## BeLa (space group P63/mmc, No. 194)
anisotropic Eliashberg theory in PBEsol results
superconducting temperature by anisotropic Eliashberg theory: 0.2 K

## RhLaP (space group I41md, No. 109)
anisotropic Eliashberg theory in PBEsol results
superconducting temperature by anisotropic Eliashberg theory: 3.0 K
lab value: superconducting temperature = 2.5 K

## LaPt2B2C (space group I4/mmm)
anisotropic Eliashberg theory in PBEsol results
superconducting temperature by anisotropic Eliashberg theory: 7.1 K
lab value: superconducting temperature = 10 K (LuNi2B2C type)

## ThYLa6 (space group Fm-3m, No. 225)
anisotropic Eliashberg theory in PBEsol results
superconducting temperature by anisotropic Eliashberg theory: 10.8 K